{"formula": "CsScMnBr6", "sg": "P312", "case": "(11-20) surface, 10.2 Å film", "xc": "DFT-HSE06", "electron affinity [eV]": 3.04}
{"formula": "HgGaTeI", "sg": "P3m1", "xc": "optB86b-vdW", "computed band gap [eV]": 0.67}
{"formula": "monoclinic Zn3Pt2Pd2Sc2", "sg": "Cm", "xc": "DFT-PBEsol", "energy of formation [eV per atom]": -0.80}
{"formula": "monoclinic nickel monoboride (NiB)", "sg": "C2/c", "case": "neutral point defect B_{Ni}, 32-atom cell", "xc": "r2SCAN+rVV10", "density of states within about 0.4 eV of the Fermi level [states/eV per atom]": 0.336}
{"formula": "K2HgTe2", "sg": "C2/m", "xc": "MS-PBEl", "remark": "doubtful: it includes the strain energy of another functional's geometry", "energy of formation [eV per atom]": -0.81}
{"formula": "orthorhombic CuNi", "sg": "Pnma", "case": "(100)-oriented surface, 7.0 Å film", "xc": "DFT-r2SCAN", "net moment [μB per atom]": 0.32}
{"formula": "orthorhombic InAgSr3", "sg": "Cmcm", "case": "(001)-oriented surface, 5.6 Å film", "xc": "DFT-PBEsol", "work function [eV]": 2.76}
{"formula": "LaAlB2O6", "sg": "R-3", "xc": "DFT-HSE06", "lattice constant a [Å]": 4.792, "lattice constant c [Å]": 15.88}
{"formula": "monoclinic Al2CaSiO6", "sg": "Cc", "xc": "DFT-r2SCAN", "computed widest gap near the Fermi level [eV]": 5.612, "computed gap between filled and empty levels [eV]": 5.612}
{"formula": "trigonal ThNa2F6", "sg": "P-31m", "case": "(11-20)-oriented surface, 11.3 Å film", "xc": "DFT-HSE06", "computed band gap [eV]": 8.19}
{"formula": "tetragonal BiAu4Pd3", "sg": "I4/mmm", "case": "neutral point defect V_{Bi}, 32-atom cell, from the pure elements", "xc": "DFT (LDA)", "remark": "doubtful: it includes the strain energy of another functional's geometry", "defect formation energy [eV]": 2.16}
{"formula": "Pt3TeS3Se2", "sg": "P3m1", "case": "P substituting for S (site 1 of 3), 1 in 12", "xc": "r2SCAN+D3(BJ)", "lattice constant a [Å]": 3.695, "lattice constant c [Å]": 15.21, "mean distance from the doped site to its 3 nearest neighbours [Å]": 2.414, "change in volume per atom [%]": -0.477}
{"formula": "cubic AlCoMn2", "sg": "F-43m", "case": "point defect Ag_{Mn} (next to 4 Al and 4 Mn), 25% Ag", "xc": "PBEsol+DMFT", "largest lasting moment of a d shell in the paramagnet [μB]": 3.455, "largest instantaneous moment of a d shell [μB]": 3.630}
{"formula": "La2CuO4", "sg": "Cmce", "case": "Cl substituting for O (6-fold site), 1 in 16", "xc": "MACE-MPA-0 (machine-learned potential)", "substitution energy [eV]": 2.51}
{"formula": "monoclinic Ni8ScLa3", "sg": "Cm", "case": "neutral point defect V_{Ni} (site 1 of 4), 36-atom cell, from the pure elements", "xc": "N12", "remark": "doubtful: it includes the strain energy of another functional's geometry", "defect formation energy [eV]": 1.14}
{"formula": "monoclinic Rb2TeSe2", "sg": "Cc", "case": "neutral point defect Se_{Te}, 30-atom cell", "xc": "DD-PBE0", "computed widest gap near the Fermi level [eV]": 1.600, "computed gap between filled and empty levels [eV]": 1.600}
{"formula": "VIr3", "sg": "P63/mmc", "xc": "vdW-DF-cx", "remark": "doubtful: it includes the strain energy of another functional's geometry", "energy of formation [eV per atom]": -0.52}
{"formula": "tetragonal MoTa2Si2", "sg": "P4/mbm", "case": "point defect Al_{Si}, 1 in 12", "xc": "DFT-r2SCAN", "substitution energy [eV]": 0.78}
{"formula": "tetragonal NpAsSe", "sg": "P4/nmm", "case": "neutral point defect V_{As}, 24-atom cell", "xc": "DFT (LDA)", "remark": "doubtful", "net spin moment of the cell [μB]": 29.64}
{"formula": "trigonal Ga2CuNi3Zr2", "sg": "P3m1", "xc": "vdW-DF3-opt2", "density of states within about 0.4 eV of the Fermi level [states/eV per atom]": 0.608}
{"formula": "SrAlSiH", "case": "(11-20) film, about 8 Å thick", "xc": "mBEEF", "electron affinity [eV]": 3.51}
{"formula": "Pt2AgZn2", "sg": "P4/mbm", "case": "(100) surface, 11.0 Å film", "xc": "DFT-HSE06", "work function [eV]": 4.62}
{"formula": "VPd2Cu", "sg": "P4/mmm", "case": "(110) surface, 3.8 Å film", "xc": "DFT (LDA)", "net moment [μB per atom]": 0.53}
{"formula": "ε-indium monoselenide", "expt.": "band gap 1.31 eV (4 K, near-band-edge photoluminescence peak)", "xc": "DD-RSH-CAM", "computed widest gap near the Fermi level [eV]": 1.409, "computed gap between filled and empty levels [eV]": 1.409}